Calculated properties

We ran G0W0+BSE on tetragonal ZnMg2O3 (#139) (uniaxial strain ε = -2.4% along [110]) and found that its refractive index at 589 nm including excitonic effects is 1.857.
When SnCdSe2 (P63mc) is calculated with DFT-r2SCAN, the calculated minimum direct energy gap is 0.634 eV.
When trigonal Sn2TaS2Se4 (#156) is calculated with rVV10+SOC, the density of states within about 0.2 eV of the Fermi energy is 0.324 states/eV per atom.
When trigonal SnGeSi (#156) ((0001)-plane biaxial strain: +2%) is calculated with DFT-PBEsol, the density of states within about 0.2 eV of the Fermi energy is 0.052 states/eV per atom, the strain energy is 8.598 meV per atom and the average in-plane stress (tensile positive) is 2.612 GPa.
When trigonal B4Al2PSb5 (#156) is calculated with DFT-r2SCAN, the calculated band-gap energy is 0.00 eV.
When GaAs (F-43m) is measured, the volume is 22.59 Å³/atom (diffraction). We ran LAK on 2H-GaAs and found that its average volume per atom is 23.9 Å³ per atom.
We ran DFT-HSE06 on tetragonal CuW2Ta2 (#139) and found that its average volume per atom is 16.0 Å³ per atom.
We ran DFT-PBEsol on tetragonal Al2Os2NdB (#123) (remark: doubtful) and found that its c is 5.523 Å.
We ran DFT-r2SCAN on cubic CuLiSe (#216) and found that its formation energy per atom is -0.77 eV per atom.
When WPt2Ni (Pmmm) is calculated with HSEsol+SOC, the average volume per atom is 13.7 Å³ per atom.
When cubic GaLaF6 (#225) is calculated with BEEF-vdW, the average volume per atom is 19.6 Å³ per atom.
When monoclinic InAlHg4Sr2Si2 (#5) is calculated with r2SCAN+SOC, the average volume per atom is 23.7 Å³ per atom.